tetragonal TlInSe2 in I4/mcm by HSE06+D3 -> unit cell dimension a 7.916 Å, cell length c 6.782 Å [lab value: a = 8.064, c = 6.833 Å (diffraction)]
orthorhombic tantalum(V) nitride by r2SCAN+rVV10 -> unit cell dimension a 3.867 Å, b-axis length 10.242 Å, cell length c 10.273 Å [lab value: a = 3.886, b = 10.212, c = 10.262 Å (diffraction, on the paper's own axes)]